At the DFT-PBE level, BiMnSe₂I (space group C2/m) shows a computed band gap of 0.39 eV. At the GW (G0W0@PBE) level, rhombohedral perovskite AlLaO₃ shows a computed band gap of 5.83 eV. Measurements on it find a band gap of 5.6 eV (single crystal, optical measurement). According to DFT-PBEsol, ZrGeO4 (space group Cmmm) has a computed band gap of 1.23 eV. At the DFT-PBEsol level, the (010) surface of Ta2O5 (space group Cmmm) (19.7 Å film) shows a computed band gap of 0.87 eV. As measured, bulk Ta2O5 (phase not stated) has a band gap of 3.9 eV. At the PBE0@PBE level, ordered LiSe₀.₅S₀.₅ (space group P6₃mc) shows a computed band gap of 2.10 eV. At the DFT (r2SCAN) level, the Al₆Co(100) surface (space group C2/m) (4.3 Å film) shows a computed band gap of 0.00 eV. According to revPBE, a (111)-oriented film of ScMg₃ (about 8 Å thick, with Pt for the outermost Mg) has a computed band gap of 0.00 eV. At the HSE06@PBE level, the (100) surface of GeSiO4 (space group Pmn21) (7.0 Å film) shows a computed band gap of 2.90 eV. At the HSE06@PBE level, SiO₂ (space group Fd-3m) shows a computed band gap of 7.17 eV. When SiO2 (phase not stated) is measured, the band gap is 9.0 eV (indirect). At the DFT-PBE level, the ordered Ga₀.₈Al₀.₂As(100) surface (space group I-4) (18.2 Å film) shows a computed band gap of 0.82 eV. Experimentally, Ga0.8Al0.2As (alloy, F-43m) has a band gap of 1.76 eV (film, low temperature, -400 mV bias, photocurrent onset). At the DFT (LDA) level, Al (space group I4/mmm) shows a computed band gap of 0.00 eV. In the lab, Al (Fm-3m) shows a band gap of 0 eV (a metal, no gap). According to DFT-PBE, the SnIn₃Au₂(11-20) surface (space group R3m) (9.3 Å film) has a computed band gap of 0.00 eV. According to DFT-PBEsol, the TiO₂(001) surface (space group Pnma) (13.5 Å film) has a computed band gap of 2.67 eV. Experimentally, bulk TiO2 (phase not stated) has a band gap of 3.03 eV (0 K, direct). According to optB88-vdW, a 2D slab of HfSSe (space group P3m1) (3 layers) has a computed band gap of 0.72 eV. According to DFT (r2SCAN), the IrRu₂(100) surface (space group Immm) (5.4 Å film) has a computed band gap of 0.00 eV. According to DFT (r2SCAN), the o-HfO₂(100) surface (space group Pca2₁) (13.2 Å film) has a computed band gap of 4.67 eV. In experiments on bulk HfO2 (phase not stated), the band gap is 5.5 eV (approximate).